Computed values

Crystal & Symmetry & System & Theory & Remark & Result & experimental value \\
\hline
AgCuCdGeS4 & I-4 & - & M06-SX & - & calculated direct gap Eg,dir 1.830 eV; hole eff. mass (directional harmonic avg.) 0.427 m_0 & - \\
InAu2AsS4 & P1, triclinic & on the lattice of InAu2AsSe4 & DFT (r2SCAN) & - & calculated band gap 1.7 eV & - \\
quartz (silicon(IV) oxide) & P3_221, trigonal & +1.5% uniaxial strain along [0001], other dimensions held & hybrid DFT (HSE06) & - & calculated direct gap Eg,dir 8.057 eV & unstrained SiO2 (P42/mnm): optical gap 8.75 eV (single crystal, 290 K, optical absorption threshold) \\
Zn2Ge2P2SbAs & P1, triclinic & - & CAM-B3LYP & - & Hill shear modulus 50.37 GPa; Young's modulus (Voigt–Reuss–Hill average) 122.8 GPa; maximum zone-centre phonon frequency ω_max of the modelled cell 385.0 cm⁻¹; E_mix (ref. ZnGePAs and ZnGePSb, both Cc) 11.96 meV atom⁻¹; VRH Poisson's ratio 0.218; longitudinal wave speed cL in a polycrystal 5.349 km/s & - \\
germanium(IV) selenide (GeSe2) & I-42d, tetragonal & -3% biaxial strain in the (110) plane & DFT (PBEsol) & - & static dielectric constant 12 & - \\
LaAuZn2In & F222, orthorhombic & - & AM05 & - & average DOS within approximately ±0.4 eV of the Fermi level 0.634 states/eV per atom & - \\
Hf2PtSe6 & R-3, rhombohedral & - & HSE06+D3(BJ) & - & calculated band gap 1.2 eV & - \\
Hf2Ti3Mn & R-3m, rhombohedral & - & MACE-MPA-0 (machine-learned potential) & - & B0 143 GPa & - \\
Hf2SnTiO8 & Cmm2, orthorhombic & - & r²SCAN+D3(BJ)-ATM & - & conduction-band effective mass 1.21 m_0 & - \\
Nb2Pd & Fmmm, orthorhombic & -1% biaxial strain in the (100) plane & PET-MAD-S 1.6 (machine-learned potential) & - & frequency of the lowest Γ-point optical mode (negative values denote imaginary frequencies) 88.15 cm⁻¹ & - \\
MgZr3N & Pm-3m, cubic & on the lattice of MgTi3N & hybrid DFT (HSE06) & - & calculated band gap 0.0 eV & - \\
FeRu3Ga12 & Amm2 & - & DFT (PBEsol) & - & polycrystalline transverse sound velocity 3.072 km/s; θD from the mean sound velocity 396.4 K & - \\
Pt2CuLi & Fm-3m, cubic & on the lattice of Pt2CuZn & DFT-LDA & - & average DOS within approximately ±0.2 eV of the Fermi level 0.758 states/eV per atom; Fermi-surface average of vF 3.656 10⁵ m/s & - \\
ScZnAlO4 & Imma, orthorhombic & - & DFT (r2SCAN) & - & frequency of the lowest Γ-point optical mode (negative values denote imaginary frequencies) 138.8 cm⁻¹; lattice thermal conductivity (κxx + κyy + κzz)/3 at 300 K 15.25 W/mK; direction-averaged lattice contribution to the thermal conductivity at 300 K with every element isotopically pure 15.46 W/mK & - \\
Hf2RuPd & Fm-3m, cubic & - & optB88-vdW & - & C44 62.07 GPa; VRH Poisson's ratio 0.399; longitudinal wave speed cL in a polycrystal 4.196 km/s; polycrystalline transverse sound velocity 1.720 km/s; θD from the mean sound velocity 222.6 K & - \\
rock-salt MgSe & Fm-3m & +5.4% shear strain between [110] and [001] & PBEsol+D3 & - & strain energy 8.192 meV atom⁻¹; shear stress σs 2.454 GPa & - \\
MgHgO2 & R-3m & -1% uniaxial strain along [1-100] & DFT (r2SCAN) & - & frequency of the lowest Γ-point optical mode (negative values denote imaginary frequencies) 129.2 cm⁻¹ & - \\
CdHg2Zn3Se6 & P3m1 & - & Stillinger-Weber (force field) & - & B0 60 GPa & - \\
HfMoCo4 & F-43m, cubic & - & PBEsol+SOC & - & average DOS within approximately ±0.2 eV of the Fermi level 1.643 states/eV per atom & - \\
Sn5CdSe6 & C2/m, monoclinic & - & DFT (r2SCAN) & - & formation enthalpy -0.4 eV/atom & - \\
In2Ga2As3Sb & P3m1 & -0.5% biaxial strain in the (0001) plane & GFN1-xTB (tight binding) & - & cell volume per atom 26 Å³ per atom & - \\
Mg2CdZnTe4 & Pmm2, orthorhombic & - & hybrid DFT (HSE06) & - & formation enthalpy -0.8 eV/atom & - \\
Sc2InO & R-3m, rhombohedral & - & DFT (r2SCAN) & without LO-TO splitting & highest optical phonon frequency at Γ 428 cm⁻¹ & - \\
Sr2CdI6 & P-31m, trigonal & at 1.5 GPa & HSE06+D3 & - & cell volume per atom 40 Å³ per atom & - \\
Ti5Ag3 & P-4m2, tetragonal & - & DFT (PBEsol) & without LO-TO splitting & highest optical phonon frequency at Γ 272 cm⁻¹ & - \\
strontium aluminum niobate (Sr2AlNbO6) & I4/m, tetragonal & - & DFT (PBEsol) & - & length of lattice vector a 5.486 angstrom; unit-cell edge length c 7.774 angstrom; density ρ 5.551 g cm⁻³; average nearest-neighbor distance ⟨dNN⟩ 2.068 angstrom; shortest Al–X distance (X in the first shell) 1.909 angstrom; maximum first-shell Al–neighbour separation r_max 1.910 angstrom & - \\
CaAuZn2Si & I4mm, tetragonal & -3.6% uniaxial strain along [100] & HISS & - & cell volume per atom 19 Å³ per atom & - \\
ZrTi4C5 & I4/m & on the lattice of TaTi4C5 & DFT (PBEsol) & - & phonon resistivity ρph perpendicular to c at T = 300 K 13.46 μΩ-cm; ρc (phonon-limited, 300 K) 13.56 μΩ-cm; electron-phonon coupling strength λ 0.193; average distance an electron travels between collisions at 300 K 21.90 nm & - \\
C2Cl4S2 & P2_1/c, monoclinic & at 1.5 GPa & rVV10 & - & cell volume per atom 20 Å³ per atom & - \\
MoCu2Al & P2/m & - & SevenNet-l3i5 (machine-learned potential) & without LO-TO splitting & highest optical phonon frequency at Γ 358 cm⁻¹ & - \\
ordered In0.8Ga0.2As & Imm2, orthorhombic & - & HISS+SOC & - & calculated direct gap Eg,dir 0.784 eV & In0.8Ga0.2As (alloy, F-43m): band gap 0.51 eV (film, 300 K, direct, epitaxial single crystal on (100) GaAs, n = 1e17 to 1e18 cm-3, electroreflectance) \\
Sn2O3 & C2/m & - & HSE06+D3(BJ) & - & cell volume per atom 15 Å³ per atom & - \\